First-principles data

When CoGeNiSi (#25) (+1.2% (010) biaxial strain) is calculated with GGA-PBEsol, the density of states within about 0.2 eV of the Fermi energy is 0.559 states/eV per atom, the mean Fermi velocity ⟨vF⟩ is 2.983 10⁵ m/s, the strain energy per atom is 2.200 meV per atom and the avg. in-plane stress (+ = tension) is 2.020 GPa.
When Ba3Ca3GaBiO2 (P-4m2) is calculated with r²SCAN, the heat of formation is -1.54 eV per atom.
We ran HSE06@PBE on Ru4Si3Sn (#146) (in the unit cell of Ru4GeSi3) (remark: doubtful: the step to a band edge, which was taken from another method's bands, may not hold here) and found that its computed band gap is 0.28 eV.
When Ba2H3NO6 (#189) is calculated with GGA-PBEsol, the static εr is 9.9.
We ran GGA-PBEsol on BiCuF4 (#166) (under 10 GPa) and found that its computed band gap is 0.99 eV.
We ran GGA-PBEsol on AsGaTb (#187) (remark: doubtful) and found that its density of states within about 0.2 eV of the Fermi energy is 3.156 states/eV per atom.
When CoFeNiPd (#47) is calculated with GGA-PBE (remark: without LO-TO splitting), the highest-frequency Γ mode without LO–TO splitting is 250 cm⁻¹.
We ran GGA-PBEsol on AlGa2N2Sb (#156) (remark: without LO-TO splitting) and found that its highest-frequency Γ mode without LO–TO splitting is 693 cm⁻¹.
We ran GGA-PBEsol on LiPt7 (#225) and found that its heat of formation is -0.25 eV per atom.
When Na3MnCPO7 (P21/m) (+1.6% uniaxial strain along [010]) is calculated with mBJ, the maximum site-projected spin moment is 4.595 μ_B.
We ran PET-OMAD-S (machine-learned potential) on C6HfSi5 (#156) and found that its lowest zone-centre optic mode frequency (negative when imaginary) is -71.25 cm⁻¹.
When Ge2N4Si (#6) (+1% strain applied along the [010] axis) is calculated with PBE+D3(BJ) (remark: doubtful), the hole effective mass mh* harmonically averaged over directions is 1.202 m_0.
When HfSiO4 (hafnium(IV) silicate) (#166) (under 8 GPa) is calculated with r2SCANh, the computed band gap is 4.77 eV. Measurements on HfSiO4 (amorphous) at ambient pressure find a band gap of 6.0 eV.
When Ge2HfSi2Zr (#5) (-2.25% strain applied along the [001] axis) is calculated with PET-MAD-S 1.6 (machine-learned potential), the strain energy per atom is 6.174 meV per atom and the tension-positive uniaxial stress is -5.245 GPa.
We ran SCAN on Ga5Al2NAs6 (Cm) (remark: doubtful: it includes the strain energy of another functional's geometry) and found that its heat of formation is -0.35 eV per atom.
We ran PBE+rVV10L on F4KMgNa (#107) (-2.4% (001) biaxial strain) and found that its computed band gap is 6.24 eV.
We ran GGA-PBEsol on PtMg2 (Fm-3m) and found that its lowest zone-centre optic mode frequency (negative when imaginary) is 202.6 cm⁻¹.
We ran PBE+D3(BJ) on BiSbSe3 (#12) and found that its avg. 1NN shell distance (Se site) is 2.895 Å.
When CoNiSi (#216) is calculated with GGA-PBE, the density of states within about 0.2 eV of the Fermi energy is 1.513 states/eV per atom, the mean Fermi velocity ⟨vF⟩ is 1.984 10⁵ m/s, the electron spin polarization in an energy window around EF is -63.08 % and the maximum site-projected spin moment is 1.183 μ_B.
We ran GGA-PBE on hexagonal close-packed elemental tantalum and found that its average volume per atom is 18.7 A^3/atom. Measurements on Ta (P-421m) find a volume of 18.44 Å³/atom (295 K, diffraction).
When Hf2O8SiSn (#119) (under biaxial strain of +2% in the (001) plane, other dimensions fixed) is calculated with DFT-LDA, the computed minimum direct band gap is 3.221 eV.
We ran DFT-LDA on WMoTe4 (Pmma) (remark: doubtful: it includes the strain energy of another functional's geometry) and found that its heat of formation is -0.14 eV per atom.
When TiGeSi2O8 (Immm) (+2% biaxial strain in the (100) plane, other dimensions held) is calculated with rSCAN, the computed band gap is 2.09 eV.
When NiPt2Si4Ti (#6) is calculated with PET-OMat-S (machine-learned potential), the G_VRH is 51.00 GPa and the Young's modulus (Voigt–Reuss–Hill average) is 137.5 GPa.
When N2NbTa (#25) (+3% (001) biaxial strain) is calculated with PET-OMat-S (machine-learned potential), the average volume per atom is 11.5 A^3/atom.
When Ba2CaAs2 (Cmc21) is calculated with PBE+D3, the computed minimum direct band gap is 1.025 eV.
We ran rigid-ion Morse (force field) on TiSiO4 (titanium orthosilicate) (#13) (under 8 GPa) and found that its average volume per atom is 9.9 A^3/atom.
We ran MACE-MPA-0 (machine-learned potential) on MoTaW (#156) and found that its average volume per atom is 16.6 A^3/atom.
We ran GGA-PBE on MgMnSe2 (#160) (remark: not the ground state) and found that its heat of formation is -0.82 eV per atom.
When Co2PtRuSi8 (#160) is calculated with SevenNet-0 (machine-learned potential), the average volume per atom is 14.2 A^3/atom.
When CaAl2Si2-type As2BaCd2 is calculated with PBE+D4, the average volume per atom is 27.7 A^3/atom.
We ran HSE06@PBE on MgSe3Zn2 (#156) and found that its computed minimum direct band gap is 2.350 eV.